DFT results

Compound, Symmetry, System, Theory, Remark, Work function [eV], experiment
CoNiGe2Si2, "R-3m, rhombohedral", "(11-20) slab, 3.9 Å film", GGA-PBE, -, 4.48, -
NbHfSe2Te2, "P2/m, monoclinic", "2D sheet, 2 layers", GGA-PBEsol, -, 4.82, -
ordered PtGe0.5Si0.5, "Pmc2_1, orthorhombic", "(010) slab, 17.9 Å film", DFT-LDA, -, 4.92, -
WCoCuAl, P4mm, "(110) surface, 7.9 Å film", DFT-LDA, doubtful, 4.78, -
ReSTe, "F-43m, cubic", "(001) slab, 15.2 Å film", RPBE, -, 4.62, -
NiAgAl2, "C2/m, monoclinic", "(010) slab, 7.1 Å film", GGA-PBE, -, 4.41, -
half-Heusler MgPtSb, F-43m, "(110) surface, 9.0 Å film", GGA-PBEsol, -, 4.16, -
Ta2VC3, "Immm, orthorhombic", "(001) slab, 14.0 Å film", GGA-PBE, -, 4.01, -
beta-SbO2, C2/c, "(100) surface, 8.7 Å film", GGA-PBEsol, -, 6.94, -
SnSeTe, "P3m1, trigonal", "(11-20) slab, 6.2 Å film", GGA-PBE, -, 4.74, -
Nb3CN2, "P-6m2, hexagonal", "(11-20) slab, 4.5 Å film", GGA-PBE, -, 3.85, -
FeCo2, "Cmcm, orthorhombic", "(001) slab, 4.1 Å film", vdW-DF-cx, -, 4.79, -
Pb3SSe2, "Immm, orthorhombic", "(001) slab, 6.4 Å film", revTPSS, -, 4.44, -
RuCuAl4, "R-3m, rhombohedral", "(11-20) slab, 4.1 Å film", GGA-PBE, -, 4.33, -
NiPt, "C2/m, monoclinic", "(100) slab, 8.7 Å film", GGA-PBE, -, 5.41, -
NiAs2, -, "thin film exposing the (001) face, about 9 Å thick, with Pd for the outermost Ni", rev-vdW-DF2, -, 5.01, -
GeP, -, "substitutional Te impurity at the P site (Te_P) (site 1 of 3) in a sheet, 1 in 18", DFT-LDA, doubtful, 4.25, -
ZrN, "P6_3/mmc, hexagonal", "(10-10) slab, 5.5 Å film", GGA-PBEsol, -, 3.92, ZrN (Fm-3m): work function 3.9 eV
rhombohedral graphite (C), -, "2D sheet, 5 layers", rev-vdW-DF2, -, 4.45, "C (graphene monolayer, P63/mmc): work function 4.47 eV (monolayer, UPS)"
Ni, "Fm-3m, cubic", "(110) slab, 14.7 Å film", GGA-PBEsol, -, 4.67, "work function 5.04 eV (fcc, single crystal, (110) face, photoemission)"
Cd2NF, "R-3m, rhombohedral", "(11-20) slab, 3.5 Å film", RPBE, -, 3.95, -
Ta2NbSi6, "C222, orthorhombic", "(001) slab, 13.1 Å film", RPBE, -, 3.89, -
NiZnAl4, "I422, tetragonal", "(100) slab, 12.1 Å film", r²SCAN, -, 4.32, -
ScGaS3, P3m1, "sheet, 3 layers", PBE+D3(BJ), doubtful, 7.14, -